DFT results

| compound | symmetry | case | functional | result | lab value |
|---|---|---|---|---|---|
| Bi$_{2}$Te$_{3}$ | R$\bar{3}$m | (0001) in-plane biaxial strain of +1.2% | PBE+D3(BJ) | cell volume per atom 34.0 Å^3/atom | unstrained Bi2Te3 (R-3m): volume 33.95 Å³/atom (diffraction) |
| Bi$_{2}$Li$_{2}$SSe$_{3}$ | Imm2 | - | DFT-LDA | harmonic average of the effective mass of holes over crystal directions 0.124 m_e | - |
| Pd$_{3}$Rb$_{2}$S$_{4}$ | Fddd | - | DFT (PBE) | CBM effective mass 1.08 m_e | - |
| Al$_{3}$AsP$_{2}$ | P3m1 | - | DFT (PBE) | B$_{0}$ 76 GPa | - |